* ordered Hf0.5Zr0.5N (P4/mmm), +2% biaxial strain in the (001) plane: MS2 density of states within about 0.2 eV of the Fermi energy 0.308 states/eV per atom, mean magnitude of the group velocity on the Fermi surface 10.29 10⁵ m/s, strain energy 17.97 meV atom⁻¹, mean in-plane stress (negative in compression) 12.07 GPa
* fcc lithium metal, +1% biaxial strain in the (111) plane: DFT (PBE) V/N 21 A^3/atom; vs experimental value: unstrained Li (Fm-3m): volume 21.35 Å³/atom (diffraction)
* Ba2LaTaO6 (R-3), +1% biaxial strain in the (0001) plane: DFT (PBE) mh* (harmonic average over directions) 2.522 m_e, strain energy 2.052 meV atom⁻¹, mean in-plane stress (negative in compression) 2.094 GPa
* In2GaS3 (P-3m1): PET-OMAD-S (machine-learned potential) elastic tensor component C44 24.42 GPa, Hill-averaged Poisson ratio 0.329, polycrystalline longitudinal sound velocity 3.898 km/s, S-wave velocity of the polycrystalline material 1.968 km/s, Debye temperature (elastic) 238.6 K
* InGa2Al3As6 (Pm), +4.5% shear strain between [010] and [001]: PET-MAD-S 1.6+D3(BJ) (machine-learned potential) strain energy 5.051 meV atom⁻¹, shear stress σs 1.528 GPa
* Sr3Te2O9 (R-3c): PET-MAD-S 1.6 (machine-learned potential) V/N 14 A^3/atom
* ordered WGe0.8Si1.2 (Cm), +2% biaxial strain in the (001) plane: DFT (PBEsol) density of states within about 0.4 eV of the Fermi energy 0.190 states/eV per atom, strain energy 16.71 meV atom⁻¹, mean in-plane stress (negative in compression) 9.132 GPa
* V2GeO4F2 (Pnma), -2% biaxial strain in the (100) plane: DFT (PBEsol) net magnetization 0.4 μ_B/atom
* MgLiBi (P4/nmm): PET-OMat-S (machine-learned potential) lowest zone-center optical phonon frequency (negative if imaginary) 38.93 cm^-1
* SnO2 (P3121), at 5 GPa: rigid-ion Morse (force field) V/N 13 A^3/atom; vs experimental value: SnO2 (P42/mnm) at ambient pressure: volume 11.92 Å³/atom (diffraction)
* ScCu2InO4 (P312): SevenNet-0 (machine-learned potential) modulus of rigidity (Hill average) 31.96 GPa, E_VRH 88.56 GPa, elastic tensor component C11 170.4 GPa, elastic tensor component C12 80.89 GPa, elastic tensor component C13 97.24 GPa, elastic tensor component C33 325.4 GPa
* antifluorite sodium selenide, +2% uniaxial strain along [001], other dimensions held: DFT (PBE) (remark: without LO-TO splitting) highest phonon wavenumber at q = 0 (without LO–TO splitting) 176 cm^-1
* PdNi3 (Cmmm): MEAM (force field) modulus of rigidity (Hill average) 77.31 GPa, E_VRH 203.8 GPa, Hill-averaged Poisson ratio 0.318, polycrystalline longitudinal sound velocity 5.481 km/s, S-wave velocity of the polycrystalline material 2.830 km/s, Debye temperature (elastic) 410.4 K
* monoclinic NiP2 (C2/c), +1.6% biaxial strain in the (100) plane, other dimensions held: DFT (LDA) (remark: without LO-TO splitting) highest phonon wavenumber at q = 0 (without LO–TO splitting) 445 cm^-1
* NbMo (R-3m): DFT (PBE) (remark: doubtful: it includes the strain energy of another functional's geometry) formation energy from the elements 0.3 eV/atom
* Na2VO3F (Pnma): DFT (r2SCAN) maximum spin magnetic moment on a single atom 0.000 μB
* ordered Mg0.75Zn0.25Se (P-43m), on the lattice of ZnCd3Se4: DFT (PBE) CBM effective mass 0.16 m_e
* zinc blende gallium antimonide: SevenNet-0 (machine-learned potential) modulus of rigidity (Hill average) 16.15 GPa, E_VRH 42.86 GPa, elastic tensor component C11 58.64 GPa, elastic tensor component C12 32.54 GPa, elastic tensor component C44 18.62 GPa, Hill-averaged Poisson ratio 0.327; vs experimental value: shear modulus 34.2 GPa (isotropic average of measured elastic constants), Young's modulus 76 GPa (sphalerite), C11 88.4 GPa (cubic, single crystal), C12 40.33 GPa (298 K, ultrasonic wave velocities), C44 43.24 GPa (single crystal, 293 K, ultrasonic), Poisson's ratio 0.248 (isotropic average of measured elastic constants)
* Fe3NiB4 (Pm): SevenNet-0 (machine-learned potential) V/N 8 A^3/atom
* Ge2Si (P3m1): PET-OMat-S (machine-learned potential) compression modulus 67 GPa
* ordered Si0.5Ge0.5 (C2/c): DFT (PBE) (remark: doubtful: it includes the strain energy of another functional's geometry) energy relative to the Pmma ordering -3.831 meV atom⁻¹
* rock salt lead(II) sulfide, +1.2% uniaxial strain along [111]: GW (G₀W₀@PBE) calculated bandgap 0.7 eV; vs experimental value: unstrained PbS (Fm-3m): band gap 0.41 eV (direct)
* ScAlTe3 (P3m1): PBE+D3(BJ) (remark: without LO-TO splitting) highest phonon wavenumber at q = 0 (without LO–TO splitting) 307 cm^-1
* VNbO2Se2 (Cmmm): DFT (PBE) (remark: doubtful: it includes the strain energy of another functional's geometry) formation energy from the elements -1.4 eV/atom